MACE-MPA-0+D3(BJ) (machine-learned potential) run on SbAsO3 (space group P21/c) finished: cell volume per atom = 16.5 Å³/atom [measured: volume 16.22 Å³/atom (diffraction)]
r2SCAN+rVV10 run on Ca2Nb2O7 (space group C2/m) finished: cell volume per atom = 15.8 Å³/atom [measured: Ca2Nb2O7 (Pna21): volume 12.72 Å³/atom (diffraction)]
DFT-PBEsol run on tetragonal Co₂NiAg (space group P4mm, #99) finished: cell volume per atom = 12.0 Å³/atom
HSE12s run on Sc6CuAuAl4 (space group I4/mmm) finished: cell volume per atom = 19.1 Å³/atom
PET-OMAD-S (machine-learned potential) run on LaSc2Ga2 (space group I4/mmm) finished: cell volume per atom = 23.5 Å³/atom
r2SCAN+D3(BJ) run on monoclinic V₂Sn₃S₁₀ (space group C2/m, #12) finished: cell volume per atom = 20.9 Å³/atom
DFT-PBEsol run on monoclinic CaBi₂O₄ (space group C2/m, #12) finished: cell volume per atom = 17.1 Å³/atom
DFT-r2SCAN run on Ag2GeS3 (space group P21/c) finished: cell volume per atom = 22.2 Å³/atom [measured: Ag2GeS3 (Cmc21): volume 22.06 Å³/atom (diffraction)]
DFT-r2SCAN run on orthorhombic YSc₂CuAl₃Ge₂ (space group Amm2, #38) finished: cell volume per atom = 18.0 Å³/atom
DFT-HSE06 run on orthorhombic EuZn₂ (space group Imma, #74) finished: cell volume per atom = 23.5 Å³/atom
DFT-r2SCAN run on orthorhombic CaGe₂O₅ finished: cell volume per atom = 10.9 Å³/atom [measured: CaGe2O5 (P1): volume 11.28 Å³/atom (diffraction)]
DFT-r2SCAN run on tetragonal Sc₂In₃ (space group P4/m, #83) finished: cell volume per atom = 22.6 Å³/atom
DFT-PBEsol run on trigonal La₂Al₂Pb₃Ge (space group P3m1, #156) finished: cell volume per atom = 27.5 Å³/atom
MACE-MPA-0 (machine-learned potential) run on tetragonal KFeAs (space group P4/nmm, #129) finished: cell volume per atom = 27.3 Å³/atom
DFT-PBEsol run on Mg3PdAl3Ge2 (space group P-62m) finished: cell volume per atom = 17.5 Å³/atom
DFT-PBEsol run on tetragonal Sr₂Zn₃As₂O₂ (space group I4/mmm, #139) finished: cell volume per atom = 17.2 Å³/atom